First-principles data

Q: What does r²SCAN+SOC give for Pt$_{5}$Au (Cmmm, orthorhombic)?
A: The electronic DOS in a window of about ±0.2 eV centered on the Fermi energy is 1.200 states/eV per atom.

Q: What does PBEsol give for VPdGe (P$\bar{6}$2m, hexagonal) (remark: not the ground state)?
A: The electronic DOS in a window of about ±0.2 eV centered on the Fermi energy is 0.909 states/eV per atom, the spin polarization around the Fermi energy is 28.85 % and the maximum atom-resolved spin moment is 1.038 μ_B.

Task: estimate the r²SCAN+rVV10 result for tantalum diboride (R$\bar{3}$m, rhombohedral).
Answer: electronic DOS in a window of about ±0.2 eV centered on the Fermi energy 0.363 states/eV per atom and average band velocity magnitude at E$_{F}$ 6.258 10⁵ m/s

Q: What does HSE06 give for La$_{4}$Hg$_{3}$Ga (R$\bar{3}$m, rhombohedral)?
A: The electronic DOS in a window of about ±0.2 eV centered on the Fermi energy is 1.092 states/eV per atom.

Q: What does HSE06 give for SrAg$_{3}$Ga (I4mm, tetragonal)?
A: The electronic DOS in a window of about ±0.2 eV centered on the Fermi energy is 0.383 states/eV per atom.

Task: estimate the LDA result for BaIrNiAu (R3m, rhombohedral) (at the lattice parameters of BaIrNiCu).
Answer: electronic DOS in a window of about ±0.2 eV centered on the Fermi energy 0.640 states/eV per atom and average band velocity magnitude at E$_{F}$ 2.930 10⁵ m/s

Task: estimate the PBEsol+D3(BJ) result for In$_{4}$SSe$_{3}$Te$_{2}$ (R3m, rhombohedral) (at the lattice parameters of Sb$_{4}$SSe$_{3}$Te$_{2}$).
Answer: electronic DOS in a window of about ±0.2 eV centered on the Fermi energy 0.231 states/eV per atom

Task: estimate the rev-vdW-DF2 result for divanadium hydride (C2/m, monoclinic).
Answer: electronic DOS in a window of about ±0.2 eV centered on the Fermi energy 0.738 states/eV per atom and average band velocity magnitude at E$_{F}$ 3.388 10⁵ m/s

Q: What does BLYP give for L10 CoPt (P4/mmm, tetragonal) (-2.4% axial strain in the [110] direction)?
A: The electronic DOS in a window of about ±0.2 eV centered on the Fermi energy is 1.133 states/eV per atom, the average band velocity magnitude at E$_{F}$ is 3.812 10⁵ m/s, the spin polarization around the Fermi energy is -65.99 % and the maximum atom-resolved spin moment is 1.954 μ_B.
In experiments on CoPt (P4/mmm), the ordered moment is 1.7 μB (for Co, on a powder).

Q: What does HISS give for Nb$_{2}$CN (Pmmn, orthorhombic)?
A: The electronic DOS in a window of about ±0.2 eV centered on the Fermi energy is 0.337 states/eV per atom.

Q: What does PBEsol give for Ti6ZnSb2 (P-62m)?
A: The electronic DOS in a window of about ±0.2 eV centered on the Fermi energy is 0.706 states/eV per atom, the isotropic shear modulus μ (Hill approximation) is 64.01 GPa, the modulus of elasticity (Hill average) is 164.1 GPa, the elastic stiffness coefficient c$_{11}$ is 219.9 GPa, the elastic stiffness coefficient c$_{12}$ is 94.77 GPa and the elastic stiffness coefficient c$_{13}$ is 87.35 GPa.

Q: What does PBEsol give for AuPd2Al4 (Cmmm)?
A: The electronic DOS in a window of about ±0.2 eV centered on the Fermi energy is 0.277 states/eV per atom.

Q: What does rev-vdW-DF2 give for Zr$_{2}$HgN (Cmcm, orthorhombic) (at the lattice parameters of Zr$_{2}$ZnN)?
A: The electronic DOS in a window of about ±0.2 eV centered on the Fermi energy is 0.472 states/eV per atom.

Task: estimate the SCAN result for Mo$_{3}$In (P4/mmm, tetragonal).
Answer: electronic DOS in a window of about ±0.2 eV centered on the Fermi energy 0.591 states/eV per atom and average band velocity magnitude at E$_{F}$ 3.471 10⁵ m/s

Q: What does r2SCAN give for TiCoGe (P-62m) (-3.6% uniaxial strain along [11-20])?
A: The electronic DOS in a window of about ±0.2 eV centered on the Fermi energy is 0.614 states/eV per atom, the spin polarization around the Fermi energy is 18.03 %, the maximum atom-resolved spin moment is 0.654 μ_B, the strain energy per atom is 11.64 meV/atom and the uniaxial normal stress (compression negative) is -7.672 GPa.

Q: What does HSE06 give for ScZnGaSi (Pmmm, orthorhombic)?
A: The electronic DOS in a window of about ±0.2 eV centered on the Fermi energy is 0.343 states/eV per atom and the average band velocity magnitude at E$_{F}$ is 7.046 10⁵ m/s.